Simulation summary

- HfRuSi in Pnma: r2SCAN+D3(BJ)-ATM volume 15.6 Å³/atom
- Mg<sub>3</sub>RuPd<sub>2</sub>Ge<sub>3</sub> in No. 189: HISS volume 15.8 Å³/atom
- BaAgSn in No. 198: SevenNet-0 (machine-learned potential) volume 34.2 Å³/atom
- ordered Hf<sub>0.75</sub>Ti<sub>0.25</sub>O<sub>2</sub> in No. 71: HSE06 volume 12.0 Å³/atom
- HgZnCdSSe<sub>2</sub> in No. 1: PET-OMat-S+D3(BJ) (machine-learned potential) volume 25.6 Å³/atom
- SrScAs in No. 129: GGA-PBEsol volume 28.0 Å³/atom
- MgCd<sub>2</sub>ZnTe<sub>4</sub> in No. 111: GGA-PBEsol volume 32.4 Å³/atom
- chalcopyrite ZnGeAs<sub>2</sub> in No. 122: r²SCAN volume 22.5 Å³/atom; vs experiment: volume = 22.40 Å³/atom (diffraction)
- PtCoNi2B4 in Pm: GGA-PBEsol volume 8.5 Å³/atom
- Tl<sub>2</sub>InN<sub>3</sub>O<sub>6</sub> in No. 5: GGA-PBEsol volume 15.6 Å³/atom
- Ta<sub>2</sub>MoFe in No. 225: r²SCAN volume 15.4 Å³/atom
- NiCo<sub>3</sub>B<sub>2</sub> in No. 42: r²SCAN volume 8.6 Å³/atom
- TiCu4 in I4/m: GGA-PBEsol volume 12.1 Å³/atom
- Ni4Au2CuAgPb8 in C2/m: r²SCAN volume 21.2 Å³/atom
- CuAgSn2Zn2Mn2Se8 in C2: SevenNet-0 (machine-learned potential) volume 26.4 Å³/atom
- Pd<sub>8</sub>Bi<sub>3</sub>P in No. 8: HSE06 volume 17.8 Å³/atom